Simulation summary

- (100) CaGa surface in No. 63, 5.9 Å thin film: vdW-DF-cx average DOS within approximately ±0.2 eV of the Fermi level 0.400 states/eV per atom
- CuAu-ordered Ga0.5Al0.5As, neutral point defect Al_i, 32-atom supercell: DFT-LDA maximum host-atom displacement 2.394 Å
- (110) rutile germanium dioxide surface, 15.9 Å thin film: DFT (PBE) EA 6.55 eV
- (110) CHf5N4 surface in No. 87, 15.3 Å thin film: vdW-DF-cx average DOS within approximately ±0.2 eV of the Fermi level 0.302 states/eV per atom
- rock-salt GaN in Fm-3m: DFT (PBEsol) (remark: doubtful) average high-frequency dielectric constant 8.132 [measured: GaN (wurtzite, P63mc): electronic permittivity 5.4]
- Mg3O8Sn2Zn in No. 166: DFT (PBE) ΔE_f -2.02 eV atom⁻¹
- AgGaTe2 in I-42d, Sn substituting for Ga, 1 in 8: DFT (PBEsol) lattice parameter along the a axis 6.333 Å, unit-cell edge length c 12.16 Å, ⟨d_NN⟩ (dopant site, 4-fold coordination) 2.873 Å, relative change in volume per atom 2.213 %
- NaBiSSe in R3m, (11-20) surface, 6.1 Å film: r2SCAN+D4 EA 3.89 eV
- CsHg2 in No. 227: DFT (PBE) lattice parameter along the a axis 9.773 Å
- (010) S2SnSr surface in No. 14, 11.7 Å thin film: r2SCAN meta-GGA surface energy σ 0.29 J m-2
- AgAuNa6O2 in No. 225: DFT (PBE) ΔE_f -0.75 eV atom⁻¹
- (110) L10 FeNi surface in No. 123, 8.7 Å thin film: DFT-LDA average DOS within approximately ±0.2 eV of the Fermi level 1.010 states/eV per atom, spin polarization near the Fermi level -46.65 %, max. atomic spin moment m_s 2.839 μB
- (110) zinc-blende cadmium sulfide surface in No. 216, 10.4 Å thin film: DFT (PBE) E_vac − E_VBM 5.96 eV [measured: CdS (phase not stated): ionisation energy 6.7 eV (single crystal, (110) face, 1x1 surface)]
- Pt3S2Se4 in C2/m, neutral Pt vacancy (next to 4 S and 2 Se), 27-atom cell, from the pure elements: PBE+D3(BJ) defect formation enthalpy ΔH_f 3.08 eV
- ordered W0.5Mo0.5Se2 in No. 9, 2D sheet, layer number N = 1: PBE+D3(BJ) cleavage energy E_cl 0.56 J m-2
- indium oxide (In2O3), (0001)-cut slab, ~10 Å thick, outermost In replaced by Y: HSE06@PBE calculated band gap 3.31 eV
- phi-AgIn2: DFT (PBE) average DOS within approximately ±0.2 eV of the Fermi level 0.416 states/eV per atom
- (100) KNi2Se2 surface in No. 139, 5.8 Å thin film: DFT-LDA work function Φ 4.00 eV
- C2GeSi2Sn in No. 156, neutral point defect V_Sn, 24-atom cell, μ_i = μ_i(pure element): DFT-LDA (remark: doubtful: it includes the strain energy of another functional's geometry) defect formation enthalpy ΔH_f 4.09 eV
- (010) monoclinic lithium metaborate surface, 10.9 Å thin film: r2SCAN meta-GGA EA 0.72 eV
- ferroelectric LiNbO3 in R3c: PET-OMat-S+D3(BJ) (machine-learned potential) V/N 10.7 Å³/atom [measured: volume 10.62 Å³/atom (diffraction)]
- NbAs in I41md, (100) surface, 3.4 Å film: DFT (PBEsol) surface energy σ 2.02 J m-2
- tetradymite-type Bi2Se2Te, 2D sheet, 2-layer: DFT-LDA EA 4.87 eV
- EuF2 in Fm-3m, (111) surface, 13.3 Å film: DFT (PBEsol) (remark: doubtful) average DOS within approximately ±0.2 eV of the Fermi level 0.347 states/eV per atom, spin polarization near the Fermi level 88.06 %